Calculated properties

HSE06 hybrid DFT gives Rb₃TeF (Pm-3m, cubic) (under biaxial strain of +2% in the (001) plane) a computed energy band gap of 2.79 eV.

DFT (PBEsol) predicts that HfZr₂CN₂ (Imm2, orthorhombic) has an E_form of -1.64 eV per atom.

r²SCAN+rVV10 predicts that MgZn₄Se₅ (I-4m2, tetragonal) has a cell volume per atom of 23.1 Å³ per atom.

r2SCAN meta-GGA predicts that Ba₂TiTaO₆ (Fm-3m, cubic) has a lattice parameter a of 8.100 Å, a density of 7.493 g cm⁻³ and an average distance from each atom to its closest neighbor of 2.189 Å.

HSE06 hybrid DFT predicts that MgScCu₂ (Fm-3m, cubic) ((111) biaxial strain, ε∥ = +2%, ε⊥ = 0) has a computed energy band gap of 0.00 eV.

r²SCAN+rVV10 gives BaSrRh₂Co₂As₄ (C222, orthorhombic) an E_form of -0.73 eV per atom.

MACE-MPA-0 (machine-learned potential) predicts that corundum V2O3 (R-3c) (-2% biaxial strain in the (10-10) plane) (remark: without LO-TO splitting) has an ω_max(Γ) of 665 1/cm.

DFT (PBEsol) gives AgTi₄SnC₂ (P-6m2, hexagonal) (keeping the MgTi₄SnC₂ lattice) a ρph(300 K) in the ab plane of 27.93 μΩ-cm, a c-axis electron-phonon resistivity at 300 K of 144.0 μΩ-cm, an electron-phonon mass enhancement parameter λ of 0.366 and a mean free path of electrons at 300 K of 5.452 nm.

PET-OMAD-S (machine-learned potential) predicts that Y₄CS₃ (I4/mmm, tetragonal) has a modulus of rigidity (Hill average) of 60.19 GPa, a modulus of elasticity (Hill average) of 148.9 GPa, a C11 of 241.9 GPa, a C12 of 22.16 GPa, a C13 of 28.04 GPa and a C33 of 208.7 GPa.

PET-OMat-S (machine-learned potential) gives Mg₃Y₃PtSi₂ (P-62m, hexagonal) an E_form of -0.77 eV per atom.

HSE06 hybrid DFT predicts that VPd₇ (I4/mmm, tetragonal) has a DOS within ~0.2 eV of EF of 0.420 states/eV per atom, a modulus of rigidity (Hill average) of 71.52 GPa, a modulus of elasticity (Hill average) of 190.3 GPa, a C11 of 250.3 GPa, a C12 of 161.1 GPa and a C13 of 153.6 GPa.

PET-OMat-S+D3(BJ) (machine-learned potential) gives rhombohedral MoS₂ a cell volume per atom of 17.5 Å³ per atom. As measured, MoS2 (R3m) has a volume of 17.73 Å³/atom (diffraction).

PET-OMat-S (machine-learned potential) predicts that In₂AlAsSb₂ (I-4m2, tetragonal) (under biaxial strain of +3% in the (001) plane) has an E(ε) − E(0) of 10.97 meV/atom and an average of the two in-plane principal stresses (tension taken as positive) of 1.783 GPa.

DFT (PBEsol) gives SrLaAg2Sn2 (P-3m1) a cell volume per atom of 26.5 Å³ per atom.

PET-OMAD-S (machine-learned potential) gives Ga₆N₄PAs (P3m1, trigonal) a lowest q = 0 optical phonon frequency ν_opt (minus sign if imaginary) of 54.80 1/cm.

HSE06 hybrid DFT gives Al₂NP (Pmm2, orthorhombic) a DOS within ~0.4 eV of EF of 0.021 states/eV per atom.

DFT-LDA predicts that MnCo₂AuN (P4/mmm, tetragonal) has a cell volume per atom of 10.6 Å³ per atom.

HSE06 hybrid DFT predicts that Be₂Cd₃Se₅ (R3m, rhombohedral) (keeping the Be₂Zn₃Se₅ lattice) has an average distance from each atom to its closest neighbor of 2.305 Å and a Cd-site bond length averaged over the 4 nearest neighbours of 2.485 Å.

HSE06 hybrid DFT gives Li2Sn2BrCl5 (P1) a lowest q = 0 optical phonon frequency ν_opt (minus sign if imaginary) of 37.89 1/cm.

r2SCAN meta-GGA gives CsSrH₂F (P4/mmm, tetragonal) (under 0.5 GPa pressure) a cell volume per atom of 22.0 Å³ per atom.

r²SCAN+rVV10 gives VPd (P2/m) (remark: doubtful: the cells may differ in a second way, such as a distortion that only some of them made, so their differences needn't come from the stated change) a DOS within ~0.4 eV of EF of 0.926 states/eV per atom.

HSE06 hybrid DFT gives Hf₂TaVC₄ (I4/mmm, tetragonal) a DOS within ~0.2 eV of EF of 0.312 states/eV per atom.

DFT (PBEsol) predicts that Ni2AuAg (Fm-3m) has a cell volume per atom of 13.5 Å³ per atom.

PET-OMat-S (machine-learned potential) predicts that Ta2NbV3C3 (P3m1) has a cell volume per atom of 12.5 Å³ per atom.

DFT (PBEsol) gives MgBeZnSe₃ (P3m1, trigonal) (+2.4% [1-100]/[0001] shear strain) an E(ε) − E(0) of 0.652 meV/atom and a shear stress σs of 0.397 GPa.

M11-L predicts that MgCdHg₂S₄ (Pm, monoclinic) has a computed energy band gap of 1.23 eV.

optB88-vdW gives WGeSi (P-62m, hexagonal) a cell volume per atom of 15.7 Å³ per atom.

PET-OMat-S (machine-learned potential) gives CuHg₂GaS₄ (I-42m, tetragonal) a cell volume per atom of 22.8 Å³ per atom.

r2SCAN meta-GGA predicts that Sc₂RuNi (P4/mmm, tetragonal) has a Debye temperature ΘD from the average sound velocity of 417.3 K.

r2SCAN meta-GGA predicts that CsK₂LiCl₄ (Cmmm, orthorhombic) has a conduction-band effective mass of 0.47 m0.

DFT (PBEsol) predicts that chalcopyrite CuGaS₂ has an E_form of -0.62 eV per atom.

HSE06 hybrid DFT predicts that Y5SbP4 (Immm) (+4.5% shear strain between [010] and [001]) has a computed energy band gap of 0.00 eV.